* Ca<sub>2</sub>PdNiZn (Imm2): HSE12s computed band gap 0.0 eV
* monoclinic Cu<sub>2</sub>GeS<sub>3</sub> (Cc): r2SCAN lowest optical phonon at the zone centre (negative if imaginary) 67.63 cm⁻¹
* SrCaI<sub>4</sub> (P2/m), -1% biaxial strain parallel to (100): rev-vdW-DF2 lowest optical phonon at the zone centre (negative if imaginary) 36.29 cm⁻¹
* RbMgTlF<sub>4</sub> (I4mm), +2.4% biaxial strain parallel to (001): r2SCAN (remark: without LO-TO splitting) top optical phonon 472 cm-1
* CoPdCu2In (P3m1): SCAN (remark: not the ground state) density of states within about 0.2 eV of the Fermi level 0.468 states/eV per atom, spin polarisation near the Fermi level -24.14 %, largest spin moment on one atom 1.905 μB
* rutile SnO<sub>2</sub>, +1.2% [100] uniaxial strain: r2SCAN energy relative to the unstrained cell 0.697 meV/atom, uniaxial stress, positive in tension 1.549 GPa
* InAlCl<sub>6</sub> (C2), +1% biaxial strain parallel to (001): r²SCAN+D3(BJ) volume 25 Å³/atom
* Ta<sub>5</sub>Mo<sub>2</sub> (I4/mmm): EAM (force field) bulk modulus 205 GPa
* VCo<sub>2</sub>Al (Fm-3m): r2SCAN energy of formation -0.5 eV/atom
* ilmenite-type MgGeO<sub>3</sub> (R-3): PBEsol static permittivity 11; vs measured: MgGeO3 (Pbca): static permittivity = 6.8 (polycrystal, microwave dielectric measurement)
* MgTi<sub>2</sub>Zr (P4mm): r²SCAN-L energy of formation 0.0 eV/atom
* A15 V3Ga (Pm-3n), -3% biaxial strain in the (001) plane: PBEsol volume 13 Å³/atom